rhombohedral AuZn₂Ga in R3m
functional: r²SCAN
V/N: 17.4 Å³ per atom

monoclinic LiHBrI in Pm
functional: r²SCAN
V/N: 28.5 Å³ per atom

monoclinic BiAsSe₂Te in P2₁/m, at 3 GPa
functional: rVV10
V/N: 27.3 Å³ per atom

BaCN2 in R-3m
functional: HSE
V/N: 20.4 Å³ per atom

chalcopyrite ZnSnN₂, at 7.5 GPa
functional: LDA
V/N: 12.6 Å³ per atom

tetragonal TaNi₂Ga in P4/mmm
functional: r²SCAN
V/N: 12.9 Å³ per atom
measured: TaNi2Ga (Fm-3m): volume 13.05 Å³/atom (diffraction)

SiGeO4 in P1
functional: rigid-ion Morse (force field)
remark: doubtful
V/N: 13.4 Å³ per atom

tetragonal YScV₂O₈ in I4̄
functional: LDA
V/N: 10.5 Å³ per atom

Mg5TiGa2 in C222
functional: r²SCAN
V/N: 19.3 Å³ per atom

hexagonal BaSi₂ in P6/mmm
functional: M06-SX
V/N: 24.7 Å³ per atom
measured: volume 26.87 Å³/atom (diffraction)

Sc4PAsBi2 in P2/m, at 0.5 GPa
functional: r²SCAN
V/N: 22.9 Å³ per atom

orthorhombic BaIrRhB₂ in F222
functional: MACE-MPA-0 (machine-learned potential)
V/N: 18.1 Å³ per atom